First-principles data

Within PBE, Li2PdAg (Fm-3m) is found to have a lowest optical phonon frequency at Γ (imaginary shown as negative) of 104.7 cm-1. Sc2BiAlO6 (R3) was studied in PBEsol, where its calculated band-gap energy equals 2.52 eV. Within PBEsol, strontium copper tungstate (Sr₂CuWO₆) (Fm3̄m) is found to have an average volume per atom of 12.3 Å^3/atom. Experiment gives Sr2CuWO6 (I4/m) a volume of 12.32 Å³/atom (diffraction). Within PBEsol, strontium (Sr) (Im3̄m) is found to have an average volume per atom of 51.2 Å^3/atom. When Sr (Fm-3m) is measured, the volume is 56.32 Å³/atom (diffraction). Within PBEsol, AlY₂As₃ (P6̄m2) is found to have a formation enthalpy of -0.93 eV per atom. GeScInS4 (R3m) was studied in r²SCAN (remark: doubtful: it includes the strain energy of another functional's geometry), where its formation enthalpy equals -1.06 eV per atom. Within PBE, SnCdAu₁₀ (C2) is found to have a DOS within ~0.4 eV of EF of 0.302 states/eV per atom. Within PBE, Zn₃PdCo (P4/mmm) is found to have a maximum local spin moment of 0.000 μ_B.